First-principles data

At the PBEsol+DMFT level, BaRhIrSn2 in No. 119 shows a calculated band gap of 0.00 eV.
At the PBE0 level, Pb3SSe2 in No. 164 shows a calculated band gap of 1.24 eV.
At the r2SCANh level, Li2BaCaSb2 in No. 164 (on the lattice of Li2BaCaAs2) shows a calculated band gap of 0.80 eV.
Experimentally, Li2O (Fm-3m) has a band gap of 8.0 eV. At the HSE06 level, Li2O (lithia) in No. 136 (started as P42/mnm) shows a calculated band gap of 5.10 eV.